Calculated properties

formula; space group; functional; result; lab value
monoclinic titanium chloride TiCl4; P2_1/c, No. 14; HSE06+D3; average volume per atom 29 Å³/atom; volume 29.62 Å³/atom (150 K, diffraction)
C15 Pt2Er; -; rev-vdW-DF2; heat of formation -1.1 eV atom⁻¹; formation enthalpy -323.3 kJ/mol (powder, direct synthesis calorimetry)